hexagonal GST-147 (space group P-3m1), +0.8% [1-100] uniaxial strain by HISS -> calculated smallest direct gap 0.588 eV
ordered Al0.5In1.5SnS (space group C2) by DFT-HSE06 -> calculated smallest direct gap 0.606 eV
Pb5Se4Te (space group C2/m), +0.75% uniaxial strain along [001] by HISS -> calculated smallest direct gap 0.976 eV, energy relative to the unstrained cell 0.262 meV/atom, uniaxial stress, positive in tension 0.379 GPa
Bi2Sb2SSeTe4 (space group Cm), +2% uniaxial strain along [001], other dimensions held by HSE06+D3(BJ) -> calculated smallest direct gap 0.764 eV
CdHg3Zn2S6 (space group P3m1) by r2SCANh -> calculated smallest direct gap 1.181 eV
Rb2BeO2 (space group I4/mmm), lattice parameters set to K2BeO2 values by PBEsol+D3(BJ) -> calculated smallest direct gap 2.945 eV
SnSi7 (space group P-4m2), +1% biaxial strain in the (001) plane by DFT-HSE06 -> calculated smallest direct gap 0.907 eV
Rb3K3Hg3Te2Se (space group Imm2), at 2 GPa by DFT-HSE06 -> calculated smallest direct gap 2.545 eV
cubic copper nitride, (110) biaxial strain, ε = +0.8% by HISS -> calculated smallest direct gap 2.029 eV, energy relative to the unstrained cell 0.948 meV/atom, mean in-plane stress, positive in tension 1.364 GPa [lab value: Cu3N (Pm-3m): smallest direct gap = 2.21 eV (film, deposited in pure N2 at 3.5 Pa, Tauc plot)]
ordered Mg0.5Zn0.5O (space group P4/nmm), at 4.5 GPa by DFT-HSE06 -> calculated smallest direct gap 4.864 eV [lab value: Mg0.5Zn0.5O (alloy, P63mc): band gap = 4.5 eV (film)]
ordered PbS0.25Se0.5Te0.25 (space group P2/m), (001) biaxial strain, ε = +1.6% by HISS+SOC (remark: doubtful: the gap is so narrow that the bands may be crossed or inverted) -> calculated smallest direct gap 0.121 eV
MgHgTe2 (space group P3m1), at 3 GPa by DFT-HSE06 -> calculated smallest direct gap 1.203 eV
chalcopyrite silver aluminum sulfide, (001) biaxial strain, ε = -1.2% by DFT-PBEsol -> calculated smallest direct gap 1.846 eV [lab value: unstrained AgAlS2 (chalcopyrite, I-42d): band gap = 3.13 eV]
SrNa2SiTe4 (space group I222), lattice parameters set to SrAg2SiTe4 values by TASK -> calculated smallest direct gap 1.904 eV
ordered Ge0.75Si0.25 (space group P3m1), (0001) biaxial strain, ε = -2% by DFT-HSE06 -> calculated smallest direct gap 0.887 eV
cubic perovskite CsYbCl3 (space group Pm-3m), +0.8% uniaxial strain along [110] by r2SCANh -> calculated smallest direct gap 2.286 eV